{"compound": "K6CSe", "space_group": "P-6m2, hexagonal", "method": "PBEsol", "avg. NN distance rNN [Å]": 3.120, "cell length a [Å]": 5.638, "cell length c [Å]": 9.841, "mean distance between the K site and its first-shell neighbors [Å]": 3.350}
{"compound": "tantalum niobium boride TaNbB2", "space_group": "R-3m, rhombohedral", "system": "lattice fixed to that of TaWB2", "method": "vdW-DF-cx", "electronic density of states near the Fermi level (within about 0.2 eV) [states/eV per atom]": 0.192, "mean Fermi speed [10⁵ m/s]": 6.324}
{"compound": "Nb4AsP3", "space_group": "C2, monoclinic", "system": "+0.8% equibiaxial strain in (001)", "method": "SevenNet-0 (machine-learned potential)", "E_strain [meV atom⁻¹]": 1.691, "direction-averaged in-plane stress σip (positive for tension) [GPa]": 2.019}
{"compound": "MnFe3 intermetallic", "space_group": "P2/m, monoclinic", "method": "MEAM (force field)", "remark": "without LO-TO splitting", "top zone-centre optical mode [cm⁻¹]": 272}
{"compound": "lead scandium bismuth oxide Pb2ScBiO6", "space_group": "P4/mmm, tetragonal", "system": "at 6 GPa", "method": "PBE", "cell length a [Å]": 4.141, "cell length c [Å]": 8.226, "ρ [g/cm^3]": 8.996, "avg. NN distance rNN [Å]": 2.195, "shortest Bi nearest-neighbour distance [Å]": 2.048, "longest Bi bond length in the first coordination shell [Å]": 2.071}
{"compound": "AgBiO2", "space_group": "R-3m", "method": "PBE", "V/N [Å3/atom]": 19}
{"compound": "cubic Na3PSe4", "space_group": "I-43m", "method": "PBEsol", "birefringence (ne − no)": 0.000}
{"compound": "lithium hexafluorostannate", "space_group": "P-31m, trigonal", "system": "-0.5% [11-20] uniaxial strain", "method": "SevenNet-0 (machine-learned potential)", "E_strain [meV atom⁻¹]": 0.066, "applied uniaxial stress (σ > 0 for tension) [GPa]": -0.377}
{"compound": "Pt10AuAlP2", "space_group": "Pmmm", "system": "+1.5% biaxial strain in the (001) plane", "method": "AM05", "remark": "doubtful", "electronic density of states near the Fermi level (within about 0.4 eV) [states/eV per atom]": 0.445}
{"compound": "HfSn3O8", "space_group": "P-4m2", "method": "PBEsol", "V/N [Å3/atom]": 11}
{"compound": "C15 TaV2", "space_group": "Fd-3m", "method": "MACE-MPA-0 (machine-learned potential)", "V/N [Å3/atom]": 15, "observed": "volume = 15.29 Å³/atom (diffraction)"}
{"compound": "anatase-type tin dioxide", "space_group": "I41/amd, tetragonal", "system": "under biaxial strain of -4.5% in the (100) plane, other dimensions fixed", "method": "PBEsol", "lowest optical-branch frequency at the BZ center (negative for an imaginary mode) [cm⁻¹]": 122.9, "average electronic part of the relative permittivity": 3.831, "n_avg (long-wavelength limit, mean over directions)": 1.957, "observed": "unstrained SnO2 (P42/mnm): electronic permittivity = 4.05 (average over crystal directions); unstrained SnO2 (rutile, P42/mnm): refractive index = 2 (approximate)"}
{"compound": "BaSrNbZrO6", "space_group": "Pmmm, orthorhombic", "method": "PBEsol", "ΔHf [eV/atom]": -3.2}
{"compound": "BaSrCuO3", "space_group": "Imm2", "method": "LDA", "V/N [Å3/atom]": 15}
{"compound": "Sr2RuSnO6", "space_group": "C2/m", "system": "+2% biaxial strain in the (100) plane, other dimensions held", "method": "LDA", "magnetization M [μB per atom]": 0.2}
{"compound": "SiWO5", "space_group": "Pm, monoclinic", "system": "+0.5% equibiaxial strain in (001)", "method": "PBEsol", "cell length a [Å]": 5.029, "length of lattice vector b [Å]": 3.275, "cell length c [Å]": 6.269, "ρ [g/cm^3]": 5.076, "avg. NN distance rNN [Å]": 1.741, "shortest O nearest-neighbour distance [Å]": 1.663}
{"compound": "Cd2SSe", "space_group": "I212121, orthorhombic", "method": "TPSS", "theoretical smallest direct gap [eV]": 0.982}
{"compound": "GaInAsSb", "space_group": "Pmm2", "method": "PBE", "cell length a [Å]": 4.361, "length of lattice vector b [Å]": 4.399, "cell length c [Å]": 6.227, "ρ [g/cm^3]": 5.300, "avg. NN distance rNN [Å]": 2.627, "shortest Ga nearest-neighbour distance [Å]": 2.569}
{"compound": "CdZnPF", "space_group": "P-6m2, hexagonal", "method": "LDA", "ρ [g/cm^3]": 5.342, "avg. NN distance rNN [Å]": 2.330, "cell length a [Å]": 4.035, "cell length c [Å]": 5.020, "average Zn-site bond length (5 nearest neighbors) [Å]": 2.402}
{"compound": "paraelectric hexagonal YGaO3", "method": "PBE", "ρ [g/cm^3]": 5.393, "avg. NN distance rNN [Å]": 2.011, "cell length a [Å]": 3.553, "cell length c [Å]": 11.64, "average Y-site bond length (6 nearest neighbors) [Å]": 2.283}
{"compound": "Sr2TiNbO6", "space_group": "P4/mmm", "method": "PBEsol", "electronic density of states near the Fermi level (within about 0.2 eV) [states/eV per atom]": 0.200}
{"compound": "bismuth manganese oxide Bi2Mn4O11", "space_group": "C2/m, monoclinic", "method": "PBE+U", "V/N [Å3/atom]": 12}
{"compound": "manganese platinum antimonide MnPtSb", "space_group": "P4/nmm, tetragonal", "method": "SCAN", "remark": "doubtful: it includes the strain energy of another functional's geometry", "energy difference ΔE with respect to the F-43m ordered configuration [meV atom⁻¹]": 325.9}
{"compound": "magnesium mercury selenide Mg3HgSe4", "space_group": "Pm, monoclinic", "method": "PBEsol", "hole effective mass mh* harmonically averaged over directions [m₀]": 0.351}